Calculated properties

r²SCAN gives YAu2Si2 (I4/mmm) an atomic volume of 18.4 A^3/atom. PBEsol predicts that HfTi5Mo2Ga4 (C2/m) has an atomic volume of 15.7 A^3/atom. In experiments on LaAuSb2 (P4/nmm), the volume is 25.66 Å³/atom (diffraction). r²SCAN+rVV10 gives LaAuSb2 (P4/nmm) an atomic volume of 26.1 A^3/atom. SOGGA predicts that LaO (I-43m) has an atomic volume of 25.1 A^3/atom. PBEsol predicts that Ti4RhIn (P4/mmm) has an atomic volume of 16.5 A^3/atom. PBEsol predicts that TiCu3 (P4/mmm) has an atomic volume of 12.5 A^3/atom. r²SCAN predicts that ordered Hg0.25Zn0.75Se (P3m1) has an atomic volume of 24.3 A^3/atom. MACE-MPA-0 (machine-learned potential) gives Ba3IrO6 (C2/m) (remark: not the ground state) an atomic volume of 17.5 A^3/atom. r²SCAN predicts that SrLa2SnO6 (R3) (under an applied pressure of 4 GPa) has an atomic volume of 15.1 A^3/atom. PBEsol predicts that ordered InP0.8As0.2 (I-4m2) has an atomic volume of 25.9 A^3/atom. PBEsol predicts that ordered Ba0.5Sr0.5 (Pmmn) has an atomic volume of 54.9 A^3/atom. As measured, ZnGeP2 (I-42d) has a volume of 20.05 Å³/atom (diffraction). LDA predicts that ZnGeP2 (C222) has an atomic volume of 19.2 A^3/atom. LDA predicts that CrPb2 (I4/mmm) (remark: not the ground state) has an atomic volume of 23.1 A^3/atom. LDA predicts that GeSi2 (Imma) ((001) in-plane biaxial strain of -2%) has an atomic volume of 20.0 A^3/atom. PET-MAD-S 1.6 (machine-learned potential) predicts that Ca2BiCl (R-3m) has an atomic volume of 31.0 A^3/atom. In experiments on ZrAs (P63/mmc), the volume is 20.16 Å³/atom (diffraction). r²SCAN gives ZrAs (R3m) an atomic volume of 20.5 A^3/atom. PBEsol gives CrO (P42/mmc) (remark: not the ground state) an atomic volume of 11.2 A^3/atom. r²SCAN gives Hg3Zn3Se4Te2 (Cm) (at 2 GPa) an atomic volume of 27.0 A^3/atom. SOGGA gives Nb2VMn3 (P4/mmm) ((110) in-plane biaxial strain of +1%) an atomic volume of 13.1 A^3/atom. LDA gives Ta4Nb2C3 (P3m1) an atomic volume of 13.4 A^3/atom. HSE06 predicts that In3Al2As3Sb2 (R3m) (-1.5% biaxial strain in the (10-10) plane) has an atomic volume of 28.2 A^3/atom. SOGGA11 gives Na3Ag2AuC6 (C2/m) an atomic volume of 22.3 A^3/atom. mBEEF gives GaB3N4 (P-43m) an atomic volume of 7.1 A^3/atom. HSE06 predicts that TiAuSi2 (P4/mmm) has an atomic volume of 14.9 A^3/atom.